DFT results

| crystal | symmetry | case | lab value | theory | calculated band gap [eV] |
|---|---|---|---|---|---|
| ordered ScZr<sub>0.5</sub>Ti<sub>0.5</sub>In | P-3m1, #164 | - | - | PBEsol+DMFT | 0.00 |
| ordered Ga<sub>0.25</sub>Al<sub>1.75</sub>NAs | R3m, #160 | - | - | HSE12s+SOC | 0.00 |
| GeS<sub>2</sub> | P3<sub>1</sub>21, #152 | - | GeS2 (amorphous, glass): optical gap 3.2 eV (approximate) | HISS | 3.60 |
| ordered Mg<sub>0.4</sub>Zn<sub>0.6</sub>O | I4/mmm, #139 | - | Mg0.4Zn0.6O (alloy, wurtzite, P63mc): optical gap 4.35 eV (film, 298 K, approximate, excitonic absorption edge, barrier layers, optical transmittance) | r²SCAN | 2.34 |
| hexagonal MoP | - | sheared by +3.6% between the [11-20] and [0001] axes | unstrained MoP (P-6m2): band gap 0 eV (a metal, no gap) | WC | 0.00 |
| ZnO2 | Pa-3 | +1% biaxial strain in the (110) plane | ZnO2 (Pa-3): band gap 4.6 eV (nanostructure, optical absorption) | HSE | 4.38 |
| CuAgIn2Se2Te2 | P1 | - | - | HISS | 1.33 |
| YMg5 | P6/mmm | - | - | HSE | 0.00 |
| Nb<sub>2</sub>BSb | P6<sub>3</sub>/mmc, #194 | - | - | DFT-LDA | 0.00 |
| SnTiS<sub>2</sub>Se<sub>2</sub> | P3m1, #156 | at 4 gigapascals | - | TPSSh | 0.44 |
| KLaSe2 | R-3m | on the lattice of KSmSe2 | - | HSE | 2.86 |
| Zn<sub>3</sub>V<sub>2</sub>O<sub>8</sub> | P-1, #2 | at 10 gigapascals | Zn3V2O8 (Cmce) at ambient pressure: band gap 2.96 eV (powder, UV-vis absorption edge with integrating sphere) | r²SCAN | 2.51 |
| Y2O2Te | I4/mmm | - | - | DD-RSH-CAM | 1.87 |
| Li<sub>2</sub>TeIBr<sub>5</sub> | Cm, #8 | uniaxial strain ε = -1% along [100] | - | ωB97X | 6.69 |
| Ga<sub>5</sub>NAs<sub>4</sub> | I-4, #82 | - | - | HSE | 1.17 |
| RhPt<sub>5</sub> | C2/m, #12 | - | - | AM05 | 0.00 |
| BaGeN | R-3m, #166 | - | - | HSE | 0.00 |
| InAl<sub>2</sub>BN<sub>4</sub> | P-42m, #111 | - | - | HSE03 | 3.09 |
| A15 Mo<sub>3</sub>Ir | - | at 5 gigapascals | Mo3Ir (Pm-3n) at ambient pressure: band gap 0 eV (a metal, no gap) | r²SCAN | 0.00 |
| InPS | P2<sub>1</sub>/m, #11 | at the lattice parameters of InAsS | - | DFT-LDA | 0.00 |
| TaNbInC | P-3m1, #164 | - | - | PBEsol+DMFT | 0.00 |
| ordered Ca<sub>2</sub>SiSe<sub>3.5</sub>S<sub>0.5</sub> | Pm, #6 | - | - | PBEsol0 | 3.99 |
| Al4SnAs2Se | I-42m | - | - | GW (G0W0@HSE06) | 1.65 |
| Ti2NbMoN2 | Imm2 | on the lattice of Ti2VMoN2 | - | GGA-PBEsol | 0.00 |